Computed values

r²SCAN gives monoclinic GeSi3Ti2 (C2) a near-Fermi-level density of states (DOS, window half-width ≈ 0.4 eV) of 0.336 states/eV per atom. GGA-PBEsol gives a neutral Sb-on-S antisite in cubic NiSSb (P2_13) (relative to the pure elements, supercell of 24 atoms) an E_form of 1.2 eV. revPBE predicts that AgCl6Cs2In double perovskite (Fm-3m) has an average volume per atom of 32 Å^3/atom. When AgCl6Cs2In (Fm-3m) is measured, the volume is 28.68 Å³/atom (213 K, diffraction). GGA-PBEsol predicts that Al replacing Ir in alpha-IrNa2O3 (16.7% Al substitution) has a largest atomic spin magnetic moment of 0.670 μB. WC predicts that a neutral Cu interstitial in Ba2Ta2O7 (Imma) (44-atom cell, from the pure elements) (remark: doubtful: it includes the strain energy of another functional's geometry) has an E_form of 3.1 eV. HSE predicts that rhombohedral Al2AsP(11-20) surface (R3m) (9.9 Å thick) has a calculated electronic band gap of 1.5 eV. GGA-PBE gives the (100) surface of SnO2 (I-4) (10.0 Å film) an electron affinity χ of 6.1 eV. In the lab, SnO2 (P42/mnm) shows an electron affinity of 4.8 eV. LDA predicts that a 2D slab of hexagonal AsB (P6_3/mmc) (thickness of 2 layers) has a valence band maximum below the vacuum level of 5.2 eV. GGA-PBEsol predicts that rhombohedral Gd2O3(0001) surface (R-3c) (5.0 Å thick) has a surface energy per unit area of 1.3 J m-2. r²SCAN predicts that Sb replacing Se (next to 2 Ga and 4 In) in tetragonal GaInSe2 (P4/mmm) (1/16 substitution) has a near-Fermi-level density of states (DOS, window half-width ≈ 0.4 eV) of 0.344 states/eV per atom. r²SCAN predicts that a neutral S monovacancy (site 2 of 2) in trigonal Pt3S2Se4 (P3m1) (relative to the pure elements, supercell of 36 atoms) (remark: doubtful: it includes the strain energy of another functional's geometry) has an E_form of 1.7 eV. PW91 gives rhombohedral SiSn(11-20) surface (R-3m) (H-passivated thin film, t = 6.4 Å) an electron affinity χ of 3.5 eV. r²SCAN predicts that monoclinic Ir2NiPtSi4 (Pm) has a near-Fermi-level density of states (DOS, window half-width ≈ 0.4 eV) of 0.219 states/eV per atom. GGA-PBEsol gives tetragonal Mn2Sb(100) surface (P4/nmm) (5.8 Å thick) (remark: not the ground state) a surface energy per unit area of 1.4 J m-2. HSEsol predicts that trigonal Al2InSb3(11-20) surface (P3m1) (8.8 Å thick) has a valence band maximum below the vacuum level of 5.2 eV. WC gives the (110) surface of TaNb3 (Fm-3m) (9.4 Å film) an E_vac − EF of 4.9 eV.